Calculated properties

Crystal, Space group, Functional, Calculated energy gap [eV], expt.
Na6OTe2, P-3m1, DD-r2SCANH with spin-orbit coupling, 3.07, -
TlIF6, #166, DFT-r2SCAN, 3.72, -
Ca5PtCd2, #69, DFT-r2SCAN, 0.00, -
europium titanate, #140, DFT-r2SCAN, 0.00, -
α-Cs3Sb2Cl9, P-3m1, DFT-HSE06, 2.89, optical gap 3.09 eV (powder)
BaPdZrSe3, Cmcm, DFT-HSE06, 0.25, -
TlTi2SbO6, #146, DFT-HSE06, 3.02, -
NbRe6B3, #186, DFT-r2SCAN, 0.00, -
A-site-ordered perovskite YCu3Fe4O12, -, r2SCAN+U, 0.97, -
Ca7Zr3Sb2O18, #1, r2SCANh, 5.12, -
IrTe2I, #29, DFT-HSE06, 1.42, -
BaLuFe3O7, #149, DFT-r2SCAN, 1.91, -
CsMgP, #129, DD-r2SCANH with spin-orbit coupling, 2.38, -
CsHgAs, #63, DFT-PBE, 0.55, -
sodium manganese dioxide, #15, DFT-HSE06, 2.92, -
KZnP, #198, HSEsol, 1.93, -
tetragonal TlS, I4/mcm, DD-r2SCANH with spin-orbit coupling, 1.17, "band gap 0.96 eV (single crystal, thermal gap from intrinsic conductivity normal to the cleavage plane)"
Gd2NiAu, Amm2, DFT-r2SCAN, 0.00, -
CuMnO(PO4), #15, r2SCANh, 1.56, -
gold(III) oxide, #43, DFT-HSE06, 2.52, -
zinc sulfide, #31, HSE06 with spin-orbit coupling, 3.44, ZnS (phase not stated): band gap 3.7 eV (0 K)
SbSCl, Pnma, DFT-HSE06, 2.32, -
hexagonal lanthanum phosphate, -, DFT-HSE06, 7.04, LaPO4 (P21/c): optical gap 8.0 eV (host exciton creation energy near 10 K)
ReTeS, #216, DFT-HSE06, 0.61, -